Computed values

| crystal | symmetry | system | measured | theory | remark | highest Γ-point phonon frequency [cm-1] |
|---|---|---|---|---|---|---|
| ordered Si<sub>0.5</sub>Ge<sub>0.125</sub>Sn<sub>0.375</sub> | #3 | - | - | PET-MAD-S 1.6 (machine-learned potential) | without LO-TO splitting | 421 |
| Sn<sub>2</sub>CGe | #115 | - | - | MACE-MPA-0 (machine-learned potential) | without LO-TO splitting | 428 |
| CuPt-ordered Ga<sub>0.5</sub>Al<sub>0.5</sub>As | #160 | pressurized to 1.5 GPa | - | MACE-MPA-0 (machine-learned potential) | without LO-TO splitting | 340 |
| Sc<sub>2</sub>Y<sub>3</sub>AlN<sub>6</sub> | #10 | - | - | SevenNet-l3i5 (machine-learned potential) | without LO-TO splitting | 616 |
| SnCdSSe | - | two-dimensional crystal, under an in-plane biaxial strain of -1.6% | - | LDA | without LO-TO splitting | 249 |
| ZrS<sub>2</sub> | - | two-dimensional crystal, under an in-plane biaxial strain of +3% | - | PET-OMat-S+D3(BJ) (machine-learned potential) | without LO-TO splitting | 343 |
| LaScAl<sub>2</sub>O<sub>6</sub> | #155 | - | - | SevenNet-l3i5 (machine-learned potential) | without LO-TO splitting | 730 |
| CoCuAl<sub>2</sub> | #123 | pressurized to 2 GPa | - | PBE | without LO-TO splitting | 367 |
| Si<sub>5</sub>C<sub>7</sub> | #8 | - | - | SevenNet-l3i5 (machine-learned potential) | without LO-TO splitting | 1334 |
| ordered Sc<sub>0.75</sub>Al<sub>0.25</sub>N | #166 | - | - | MACE-MPA-0 (machine-learned potential) | without LO-TO splitting | 684 |
| CdZn3S3Se | P3m1 | +4.5% biaxial strain in the (0001) plane | - | PET-OMat-S (machine-learned potential) | without LO-TO splitting | 309 |
| Sr<sub>2</sub>TiNbO<sub>6</sub> | #123 | - | - | MACE-MPA-0 (machine-learned potential) | without LO-TO splitting | 562 |
| Sn2GeSiO8 | Cmm2 | - | - | PBE | without LO-TO splitting | 783 |
| ordered Ta<sub>0.5</sub>Nb<sub>0.5</sub>Mo | #10 | - | - | PET-MAD-S 1.6 (machine-learned potential) | without LO-TO splitting | 202 |
| fluorite-type Al<sub>2</sub>Cu | - | pressurized to 10 GPa | - | EAM (force field) | without LO-TO splitting | 273 |
| Mg<sub>3</sub>PCl<sub>3</sub> | #221 | - | - | PBEsol | without LO-TO splitting | 337 |
| TaF5 | I4/m | - | - | r²SCAN+D3(BJ) | without LO-TO splitting | 720 |
| tetragonal BiOI | #129 | - | - | PBE+D3(BJ) | without LO-TO splitting | 429 |
| BaCaZr<sub>2</sub>O<sub>6</sub> | #121 | - | - | rigid-ion Morse (force field) | without LO-TO splitting | 931 |
| Sr2PdO3 | Immm | +2.4% biaxial strain in the (001) plane | - | r2SCAN | without LO-TO splitting | 560 |
| CoPtCu<sub>2</sub> | #99 | - | - | MACE-MPA-0 (machine-learned potential) | without LO-TO splitting | 227 |
| SnPbSSe | #160 | - | - | PBEsol | without LO-TO splitting | 185 |
| LiCa2InO4 | P4/mmm | - | - | MACE-MPA-0 (machine-learned potential) | without LO-TO splitting | 689 |
| CdZnSeTe | #160 | uniaxial strain ε = +1% along [1-100] | - | Stillinger-Weber (force field) | without LO-TO splitting | 296 |
| WS3 | P4/nmm | - | - | PET-MAD-S 1.6 (machine-learned potential) | without LO-TO splitting | 539 |
| Pt2Ni2SiGe3 | Pm | - | - | MACE-MPA-0 (machine-learned potential) | without LO-TO splitting | 310 |
| TaNb<sub>2</sub>SbO<sub>10</sub> | #99 | - | - | SevenNet-l3i5 (machine-learned potential) | without LO-TO splitting | 974 |
| wurtzite InP | P63mc | +2% biaxial strain in the (0001) plane | unstrained InP (zinc blende, F-43m): highest zone-centre phonon 305 cm⁻¹ (single crystal, 300 K, Raman scattering) | Vashishta (force field) | without LO-TO splitting | 349 |
| HfPtSi2 | Pmn21 | - | - | PET-MAD-S 1.6 (machine-learned potential) | without LO-TO splitting | 373 |
| AgLiClBr | #156 | ε<sub>biax</sub> = +1% in the (10-10) plane | - | PBE | without LO-TO splitting | 269 |
| 15R-SiC | #160 | +1% biaxial strain in (0001), no Poisson relaxation | unstrained SiC (15R, R3m): highest zone-centre phonon 965 cm⁻¹ (Raman) | PBEsol | without LO-TO splitting | 910 |
| BaReO3 | P63/mmc | - | - | SevenNet-l3i5 (machine-learned potential) | doubtful: it relaxed to a cell whose proportions differ from the given one's by over 8%; without LO-TO splitting | 678 |